DFT (r2SCAN) run on CuPt-ordered In0.5Ga0.5Sb finished: density = 5.543 g/cm^3, mean NN distance = 2.706 angstrom, cell parameter a = 4.488 angstrom, c = 22.05 angstrom, ⟨d⟩ from the Sb site to its 4 NNs = 2.752 angstrom
DFT (r2SCAN) run on HfGe3O8 in I4/mmm, tetragonal finished: density = 7.653 g/cm^3, mean NN distance = 2.086 angstrom, cell parameter a = 4.848 angstrom, c = 9.683 angstrom, ⟨d⟩ from the Ge site to its 8 NNs = 2.081 angstrom
DFT-PBE run on Mg2HfGeO6 in R3, rhombohedral finished: density = 6.020 g/cm^3, mean NN distance = 1.981 angstrom, cell parameter a = 5.196 angstrom, c = 14.01 angstrom, ⟨d⟩ from the Hf site to its 6 NNs = 2.108 angstrom
DFT-PBEsol run on Li2BiNbO6 in P4/m, tetragonal finished: density = 5.686 g/cm^3, mean NN distance = 2.067 angstrom, cell parameter a = 5.475 angstrom, c = 4.011 angstrom, ⟨d⟩ from the Bi site to its 6 NNs = 2.062 angstrom
DFT-PBEsol run on BaZn2F6 in P-3m1 finished: density = 5.149 g/cm^3, mean NN distance = 2.111 angstrom, cell parameter a = 4.039 angstrom, c = 17.44 angstrom, ⟨d⟩ from the Zn site to its 8 NNs = 2.277 angstrom
DFT-PBE run on MgAgAl2 in P-6m2, hexagonal, P = 6 GPa finished: density = 3.669 g/cm^3, mean NN distance = 2.496 angstrom, ⟨d⟩ from the Al site to its 2 NNs = 2.384 angstrom
DFT-PBEsol run on Ge3P4 in P31c, trigonal finished: density = 3.813 g/cm^3, mean NN distance = 2.338 angstrom, cell parameter a = 9.839 angstrom, c = 7.102 angstrom, ⟨d⟩ from the P site to its 3 NNs = 2.363 angstrom
DFT-PBEsol run on cubic Laves phase HfV2, -2% equibiaxial strain in (001) finished: density = 9.944 g/cm^3, mean NN distance = 2.650 angstrom, d_min(V–first shell) = 2.501 angstrom, longest V–neighbour distance in the first coordination sphere = 2.575 angstrom, strain perpendicular to the (001) plane = 3.752 %; vs observed: unstrained HfV2 (Laves C15, Fd-3m): density = 9.3 g/cm³
DFT (r2SCAN) run on SrAl2Se4 in Cccm, orthorhombic finished: density = 4.003 g/cm^3, mean NN distance = 2.514 angstrom, cell parameter a = 6.216 angstrom, b-axis length = 11.04 angstrom, c = 11.07 angstrom, ⟨d⟩ from the Al site to its 4 NNs = 2.400 angstrom; vs observed: a = 6.27 Å (crystal structure determination, on the paper's own axes)
DFT (r2SCAN) run on WSe3 in P6/mmm, hexagonal finished: density = 5.429 g/cm^3, mean NN distance = 2.463 angstrom, cell parameter a = 9.543 angstrom, c = 4.895 angstrom, shortest distance between tungsten and a neighbouring atom = 2.447 angstrom
DFT-PBEsol run on W3Fe in R-3m finished: density = 17.14 g/cm^3, mean NN distance = 2.669 angstrom, cell parameter a = 8.739 angstrom, c = 2.669 angstrom, ⟨d⟩ from the Fe site to its 8 NNs = 2.674 angstrom
DFT-PBEsol run on Co3NiSi4 in R3, rhombohedral finished: density = 6.769 g/cm^3, mean NN distance = 2.306 angstrom, cell parameter a = 6.216 angstrom, c = 7.650 angstrom, ⟨d⟩ from the Ni site to its 13 NNs = 2.520 angstrom
DFT-PBEsol run on GaIn2As3 in Cmcm finished: density = 5.718 g/cm^3, mean NN distance = 2.580 angstrom, cell parameter a = 4.360 angstrom, b-axis length = 24.56 angstrom, c = 5.686 angstrom, ⟨d⟩ from the As site to its 3 NNs = 2.629 angstrom
PBE+D3(BJ) run on SnGa4Te7 in P-3m1, trigonal finished: density = 6.681 g/cm^3, mean NN distance = 2.842 angstrom, cell parameter a = 4.109 angstrom, c = 21.95 angstrom, ⟨d⟩ from the Sn site to its 6 NNs = 3.040 angstrom
DFT (LDA) run on KLaHf2O6 in Pmm2 finished: density = 7.871 g/cm^3, mean NN distance = 2.161 angstrom, cell parameter a = 4.030 angstrom, b-axis length = 8.168 angstrom, c = 4.044 angstrom, ⟨d⟩ from the Hf site to its 6 NNs = 2.041 angstrom
DFT-PBEsol run on CoO in P42/mmc, tetragonal finished: density = 6.774 g/cm^3, mean NN distance = 1.854 angstrom, cell parameter a = 2.673 angstrom, c = 5.143 angstrom, ⟨d⟩ from the Co site to its 4 NNs = 1.854 angstrom; vs observed: CoO (fcc, Fm-3m): density = 6.45 g/cm³
DFT (r2SCAN) run on zinc-blende AgBr finished: density = 5.119 g/cm^3, mean NN distance = 2.704 angstrom, cell parameter a = 6.246 angstrom, shortest distance between silver and a neighbouring atom = 2.704 angstrom; vs observed: AgBr (face centered cubic, Fm-3m): density = 6.47 g/cm³
DFT-PBEsol run on ordered Sn0.125Si0.875 in P-4m2, tetragonal finished: density = 3.024 g/cm^3, mean NN distance = 2.392 angstrom, cell parameter a = 3.934 angstrom, c = 11.19 angstrom, ⟨d⟩ from the Sn site to its 4 NNs = 2.539 angstrom
DFT-PBE run on ordered Cd0.5Zn0.5Se in I-42d, tetragonal finished: density = 5.259 g/cm^3, mean NN distance = 2.538 angstrom, cell parameter a = 5.987 angstrom, c = 11.83 angstrom, ⟨d⟩ from the Se site to its 4 NNs = 2.586 angstrom
DFT-PBEsol run on MnCoPd in I4mm, tetragonal finished: density = 9.780 g/cm^3, mean NN distance = 2.454 angstrom, cell parameter a = 2.877 angstrom, c = 9.038 angstrom, ⟨d⟩ from the Pd site to its 10 NNs = 2.665 angstrom
DFT-PBEsol run on Pb3Ge2Sn in P3m1, trigonal finished: density = 7.319 g/cm^3, mean NN distance = 2.709 angstrom, cell parameter a = 4.507 angstrom, c = 11.42 angstrom, ⟨d⟩ from the Pb site to its 4 NNs = 2.892 angstrom
DFT-PBEsol run on CaCd2Zn5O8 in P3m1, trigonal finished: density = 5.572 g/cm^3, mean NN distance = 2.009 angstrom, cell parameter a = 3.359 angstrom, c = 21.95 angstrom, ⟨d⟩ from the Ca site to its 4 NNs = 2.159 angstrom
DFT-PBE run on In3PSb2 in Cmmm, orthorhombic (remark: doubtful: the cell's symmetry or starting geometry may have kept it from a lower structure) finished: density = 6.424 g/cm^3, mean NN distance = 2.899 angstrom, cell parameter a = 5.987 angstrom, b-axis length = 17.95 angstrom, c = 5.956 angstrom
DFT-PBEsol run on MgCu2-type ScFe2 finished: density = 6.500 g/cm^3, mean NN distance = 2.558 angstrom, cell parameter a = 6.841 angstrom, ⟨d⟩ from the Fe site to its 6 NNs = 2.419 angstrom; vs observed: a = 7.039 Å (diffraction)